HSE06 gives PbZnTe2 in Amm2, no. 38 (remark: doubtful: it includes the strain energy of another functional's geometry) a heat of formation of -0.25 eV/atom.

LDA gives WMoPd4 in P4/mmm, no. 123 a volume of 14.4 Å3/atom.

GW (G0W0 from HSE06) gives BaSrO4 in C2/m (at 12 GPa) a calculated E_gap of 5.05 eV.

TPSSh gives K2TlInSb2 in Cm, no. 8 (in the K2AlInSb2 lattice) a calculated E_gap of 0.57 eV.

SOGGA11 gives Co4Ni5Pt in Amm2, no. 38 a magnetic moment per atom of 1.00 Bohr magnetons per atom.

vdW-DF-cx gives CrCo7 in P4/mmm, no. 123 ((001) biaxial strain, ε = +3%) (remark: doubtful) a mean density of states in a window of roughly ±0.2 eV centred on E_F of 1.229 states/eV per atom, a spin polarisation near the Fermi level of -55.35 % and a highest spin moment of any atom of 1.670 Bohr magnetons.

r²SCAN predicts that Ba3MnO4 in R-3c, no. 167 has a volume of 18.9 Å3/atom.

r²SCAN gives Ti3S5 in C2/c (remark: doubtful: the average over energy may be far from the value at the Fermi level itself, and can even change the other way) a mean density of states in a window of roughly ±0.4 eV centred on E_F of 0.639 states/eV per atom.

r²SCAN gives W2NbAl5 in I4/mmm, no. 139 (in the Ti2NbAl5 lattice) an elastic stiffness c33 of 237.9 GPa, an elastic stiffness c44 of 102.4 GPa and a Poisson's ratio ν_H in the Hill approximation of 0.311.

PBEsol predicts that BeCu2TiSe4 in I-42m, no. 121 has a calculated E_gap of 0.58 eV.

PBEsol predicts that Ca3NiMnO6 in R-3c, no. 167 (remark: not the ground state) has a magnetic moment per atom of 0.45 Bohr magnetons per atom.

PBEsol+D3(BJ) gives CsRbH2 in P4/mmm, no. 123 (remark: without LO-TO splitting) a highest phonon wavenumber at q = 0 (without LO–TO splitting) of 761 cm^-1.

GW (G0W0 from r2SCAN) predicts that Hf3TiO8 in Pm-3m, no. 221 has a calculated smallest valence-to-conduction band gap at the same k-point of 3.014 eV.

r²SCAN predicts that Sc4As2Se3 in C2/m (+1.5% uniaxial strain along [010]) has a volume of 23.5 Å3/atom.

r²SCAN gives HgZn4Te5 in R3m (+2% uniaxial strain along [0001]) a mean ε_trans of -0.477 %.

PBEsol predicts that Sm2Ni2In in Cmmm, no. 65 has a cell parameter a of 3.900 angstrom, a b lattice parameter of 13.79 angstrom, a cell length c of 3.875 angstrom, a density of 8.492 g/cm³ and an average distance from each atom to its closest neighbor of 2.663 angstrom.

LDA gives Cr2Ni2AgAu3 in Fmmm, no. 69 (in the Cr2Pd2AgAu3 lattice) a calculated E_gap of 0.00 eV.

HSE06 gives LaRu2AsP in I4mm a calculated E_gap of 0.00 eV.

MACE-MPA-0 (machine-learned potential) predicts that SmPt2Zn2 in P4/mmm, no. 123 has a volume of 19.0 Å3/atom.

LC-ωPBE gives MgCdHg2Se4 in P-1 (+1.2% biaxial strain in the (010) plane) a calculated smallest valence-to-conduction band gap at the same k-point of 6.652 eV.

r²SCAN gives 9R-BaSiO3 ((0001) biaxial strain, ε = +0.75%) a volume of 12.0 Å3/atom.

SOGGA predicts that PtAg3 in P6_3/mmc, no. 194 (relaxed from Cmcm) (remark: without LO-TO splitting) has a highest phonon wavenumber at q = 0 (without LO–TO splitting) of 211 cm^-1.

PET-MAD-S 1.6 (machine-learned potential) predicts that Ag2HgSiSe2Te2 in Cm, no. 8 (Cm ordering, 58% unlike pairs) has a transverse sound velocity v_t of the polycrystalline aggregate of 1.475 km s⁻¹ and a Debye temperature derived from elastic moduli of 161.6 K.

PBEsol gives LaY3Hf4O14 in R-3m, no. 166 ((0001) biaxial strain, ε = -1.5%) (remark: doubtful) a m_h* (harmonic average over directions) of 0.753 m_0.

PBEsol predicts that Ti2Mn2Pt2AlGe in P-4m2, no. 115 has a calculated E_gap of 0.00 eV.

HSEsol gives chalcopyrite MgSiAs2 a calculated E_gap of 1.75 eV. Measurements on it find a band gap of 1.83 eV.

r²SCAN predicts that Ca3Cu2O4Cl2 in I4/mmm, no. 139 ((100) biaxial strain, ε = -2%) has a volume of 14.0 Å3/atom.

PBEsol gives MgLa2Co2 in Cmmm, no. 65 a cell parameter a of 3.927 angstrom, a b lattice parameter of 14.39 angstrom, a cell length c of 4.038 angstrom, a density of 6.114 g/cm³, an average distance from each atom to its closest neighbor of 2.681 angstrom and a smallest first-neighbour distance of magnesium of 3.057 angstrom.

Stillinger-Weber (force field) predicts that Cd3ZnSe4 in R3m, no. 160 has a compression modulus of 57 GPa.

HSE06 predicts that PdRh3Ni4As2P2 in Fmm2, no. 42 has a mean density of states in a window of roughly ±0.4 eV centred on E_F of 0.241 states/eV per atom.

GLLB-SC gives NaLi2Rh3S6 in R-3, no. 148 (-0.8% uniaxial deformation along [0001]) a calculated smallest valence-to-conduction band gap at the same k-point of 1.878 eV.

PBEsol predicts that NaNbO3 in Pm-3m (remark: doubtful) has a m_h* (harmonic average over directions) of 1.593 m_0.